SnHfO3 (space group R-3), sheet, 1 layer | SevenNet-0 (machine-learned potential) (remark: doubtful: it includes the strain energy of another functional's geometry) | E_form -2.61 eV/atom
F4 Pb1 (space group I4/mmm, #139) | r2SCAN+D3(BJ) | atomic volume 14.4 Å³/atom; vs experimental value: volume 14.48 Å³/atom (diffraction)
MoReS3Te (space group P3m1) | LDA | mean density of states in a window of roughly ±0.4 eV centred on EF 0.310 states/eV per atom
Pb3HgSeTe3 (space group Amm2) | SevenNet-0 (machine-learned potential) | E_form -0.36 eV/atom
(110)-oriented 3C-SiC surface, 13.9 Å thick hydrogen-passivated film | GGA-PBE | slab thickness between the outermost non-H nuclei 12.36 Å | minimum pair distance r_min (H atoms omitted) 1.875 Å
Br2 Cl1 Mg6 P3 (space group R32, #155) | PET-OMAD-S+D3(BJ) (machine-learned potential) | G_Hill 16.72 GPa | VRH Young's modulus 45.33 GPa | maximum zone-centre vibrational frequency of the computational cell 315.9 cm-1 | mixing energy relative to Mg2PCl and Mg2PBr in the P-6m2 structure -0.252 meV atom⁻¹ | VRH Poisson's ratio 0.356
(110)-oriented Co1 Fe2 V1 surface (space group P4/mmm, #123), 4.0 Å thick film | GGA-PBEsol (remark: doubtful) | mean nearest-neighbour distance 2.312 Å | geometric slab thickness excluding atomic radii 2.010 Å | minimum distance between any two atoms 2.297 Å
rutile GeO2 (space group P42/mnm), (001) surface, 5.8 Å film | HSE06@PBE | E_vac − E_CBM 5.52 eV